Experiment gives Ba3InS4Cl (I4/mcm) a = 8.361, c = 14.381 Å (296 K, diffraction). When Ba₃InS₄Cl (No. 140) is calculated with revPBE, the cell parameter a is 8.569 Å and the c is 14.669 Å.

When spinel ZnGa2O4 (Fd-3m) is calculated with r²SCAN0, the c33 is 294 GPa, the c44 is 128 GPa and the c66 is 128 GPa.

Experimentally, AlH3 (R-3c) has a formation enthalpy of -11.4 kJ/mol (hexagonal, 298 K). We ran DFT (PBE) on alpha-alane (aluminum hydride) and found that its formation energy from the elements is 0.00 eV atom⁻¹.

Measurements on RuO2 (P42/mnm) find a formation enthalpy of -72.8 kcal/mol, or -1.05 eV/atom (298 K). We ran DFT (PBE) on RuO₂ (ruthenium dioxide) (No. 136) and found that its formation energy from the elements is -1.02 eV atom⁻¹.

As measured, Cs3Sb2Br9 (P-3m1) has a = 7.902, c = 9.712 Å (layered vacancy-ordered perovskite, 300 K, powder XRD). When Cs₃Sb₂Br₉ (cesium antimony bromide) (No. 164) is calculated with PBE+D3, the cell parameter a is 7.902 Å and the c is 9.743 Å.

In experiments on PbFe12O19 (P63/mmc), the band gap is 2.3 eV. When M-type hexaferrite PbFe₁₂O₁₉ is calculated with HSEsol, the calculated bandgap is 2.67 eV.

Experimentally, CoTiO3 (R-3) has a highest zone-centre phonon of 693 cm⁻¹ (ilmenite, single crystal, 300 K, polarized Raman scattering). We ran PBE0 on CoTiO3 (R-3) (remark: without LO-TO splitting) and found that its maximum zone-center phonon frequency (no LO-TO splitting) is 715 cm⁻¹.

Experimentally, MgB2 (P6/mmm) has a volume of 9.68 Å³/atom (diffraction). When AlB2-type magnesium diboride (No. 191) is calculated with PBE+D3, the cell volume per atom is 9.3 Å^3/atom.

When CsCl-type TmAu is calculated with BLYP, the formation energy from the elements is -0.98 eV atom⁻¹.

Measurements on MnV2O4 (Fd-3m) find a volume of 11.04 Å³/atom (diffraction). When MnV₂O₄ (No. 227) is calculated with vdW-DF3-opt2, the cell volume per atom is 10.6 Å^3/atom.

In the lab, Ni3B (Pnma) shows a = 5.222, b = 6.617, c = 4.392 Å (polycrystal, 293 K, Guinier powder X-ray diffraction, on the paper's own axes). When Ni3B (Pnma) is calculated with DFT (r2SCAN), the cell parameter a is 5.157 Å, the b is 6.547 Å and the c is 4.331 Å.

When NaBa2Cu3S5 (C2/m) is measured, the volume is 21.12 Å³/atom (150 K, diffraction). When NaBa₂Cu₃S₅ (No. 12) is calculated with r²SCAN+D4, the cell volume per atom is 21.1 Å^3/atom.

As measured, NbC (Fm-3m) has a volume of 11.16 Å³/atom (diffraction). We ran DFT (r2SCAN) on rock salt niobium carbide and found that its cell volume per atom is 11.3 Å^3/atom.

When CuSiO3·H2O (R-3) is calculated with HSE06+D3, the bulk modulus is 101 GPa.

Measurements on Li2WO4 (R-3) find a formation enthalpy of -1603.7 kJ/mol (hexagonal, 298 K). We ran DFT (PBE) on Li2WO4 (R-3) and found that its formation energy from the elements is -2.29 eV atom⁻¹.

Experimentally, Zn2SiO4 (R-3) has a = 13.94, c = 9.309 Å (willemite (phenacite type), 298 K, X-ray diffraction). When willemite (zinc silicate) is calculated with r²SCAN0, the cell parameter a is 13.878 Å and the c is 9.254 Å.